K2Zn(SO4)2·6H2O (P21/c): calculated and measured properties

### Density
| source | value | notes |
|---|---|---|
| r2SCAN+U+rVV10 | 2.35 g/cm³ | calculated |
| DFT-r2SCAN | 2.28 g/cm³ | calculated |
| experiment | 2.2458 g/cm³ | 293 K |

### Volume
| source | value | notes |
|---|---|---|
| r2SCAN+U+rVV10 | 10.12 Å³/atom | calculated |
| DFT-r2SCAN | 10.43 Å³/atom | calculated |
| experiment | 10.62 Å³/atom | diffraction |